Calculated properties

According to r2SCAN, RbLiGa2S4 (#82) (remark: without LO-TO splitting) has a top zone-centre optical mode of 366 cm^-1.

According to PBEsol, Al5Ge3 (#1) (cell parameters taken from Si5Ge3) has an average nearest-neighbor distance ⟨dNN⟩ of 2.806 Å and an avg. NN distance at the Al site (4 neighbors) of 2.857 Å.

At the r²SCAN+rVV10 level, Fe2CoPd2Ni (#99) shows a D(E) averaged from about 0.2 eV below to about 0.2 eV above EF of 0.832 states/eV per atom, a near-EF spin polarization of -67.59 % and a largest on-site spin moment of 3.193 μ_B.

According to MACE-MPA-0 (machine-learned potential), Pb5S2SeTe2 (#12) has a ΔHf of -0.48 eV atom⁻¹.

According to PBEsol+D3(BJ), Cs2Al2N2S (#12) has a ΔHf of -0.97 eV atom⁻¹.

At the PET-OMat-S+D3(BJ) (machine-learned potential) level, Hf2ZrTiS4Se4 (C2/m) shows a ΔHf of -1.44 eV atom⁻¹.

According to HSE06, Ca3WO6 (P21/c) (+2.4% biaxial strain in the (100) plane) (remark: without LO-TO splitting) has a top zone-centre optical mode of 810 cm^-1. When unstrained Ca3WO6 (P21/c) is measured, the highest zone-centre phonon is 811 cm⁻¹ (powder, Raman).

According to r2SCAN, LiSrZnF6 (P312) (-0.75% biaxial strain in the (0001) plane) has a V/N of 13.2 A^3/atom.

At the PBEsol level, LiRh2Al (#225) (cell parameters taken from MnRh2Al) shows a D(E) averaged from about 0.2 eV below to about 0.2 eV above EF of 0.752 states/eV per atom and a ⟨vF⟩ of 5.176 10⁵ m/s.

According to r2SCAN, Hg2Zn2Se3Te (#5) has a V/N of 27.3 A^3/atom.

According to HSE06, WPtGe (#129) (remark: doubtful: it includes the strain energy of another functional's geometry) has a ΔHf of -0.02 eV atom⁻¹.

At the HSE06 level, Rb2LiIrI6 (P-3m1) (at 1 GPa) shows a theoretical smallest direct gap of 2.641 eV.

At the r²SCAN+rVV10 level, SnMoS2Se2 (#187) (cell parameters taken from TiMoS2Se2) (remark: without LO-TO splitting) shows a top zone-centre optical mode of 404 cm^-1.

At the HSE06 level, Rh4SiP (#166) shows a theoretical electronic band gap of 0.00 eV.

According to r2SCAN, CaC2-type barium dioxide ([001]–[110] shear strain: +3.6%) has a strain energy Es of 2.091 meV per atom and a shear stress of 1.120 GPa.

According to HSE06, Ge2Nb4GaSiSb4 (#121) has a theoretical electronic band gap of 0.00 eV.

According to vdW-DF2, Tl2O2FI (#25) has a D(E) averaged from about 0.4 eV below to about 0.4 eV above EF of 0.241 states/eV per atom.

According to PBEsol, TaNb2HfC4 (#156) has a D(E) averaged from about 0.2 eV below to about 0.2 eV above EF of 0.456 states/eV per atom.

According to PET-MAD-S 1.6 (machine-learned potential), Au4InSn3 (Pmm2) has a lowest q = 0 optical phonon frequency ν_opt (minus sign if imaginary) of 37.92 cm^-1.

According to r²SCAN+D3(BJ)-ATM, LuTaN2O (Pmc21) has a theoretical electronic band gap of 1.88 eV.

At the Stillinger-Weber (force field) level, CdZn5S5Se (#156) (remark: without LO-TO splitting) shows a top zone-centre optical mode of 461 cm^-1.

At the r2SCAN level, Sc4PS4 (#87) shows a D(E) averaged from about 0.2 eV below to about 0.2 eV above EF of 0.284 states/eV per atom.

According to HSE06+BSE, BaHOBr (#156) has a real part of the complex refractive index at 589 nm with excitonic effects of 1.920.

At the evGW0@r²SCAN level, Cu2Ga2Se3S (C2) (at 4 GPa) shows a theoretical smallest direct gap of 1.399 eV. Measurements on CuGaS0.5Se1.5 (alloy, I-42d) at ambient pressure find an optical gap of 1.67 eV (absorption).

According to HISS, BaCaLi2P2 (#164) has a theoretical electronic band gap of 1.64 eV.

At the DD-r²SCANH+SOC level, CaZn4Se4Te (#44) shows a theoretical electronic band gap of 2.24 eV.

According to PBEsol, TiPtCoAl (F-43m) (remark: not the ground state) has a magnetic moment per atom of 0.41 Bohr magnetons per atom.

At the PBEsol level, MgHgZn2Te4 (#160) (remark: without LO-TO splitting) shows a top zone-centre optical mode of 270 cm^-1.

According to PBEsol, Li4Sr3Sn2N6 (#12) has a ΔHf of -0.51 eV atom⁻¹.

According to RS-DDH, Ca4PbO5 (I4) (on the lattice of Sr4PbO5) has a theoretical electronic band gap of 4.50 eV.

According to r²SCAN+SOC, CaAg (Cmcm) has a theoretical electronic band gap of 0.00 eV.

At the r2SCAN level, NaFeI4 (#82) (remark: not the ground state) shows a V/N of 46.0 A^3/atom.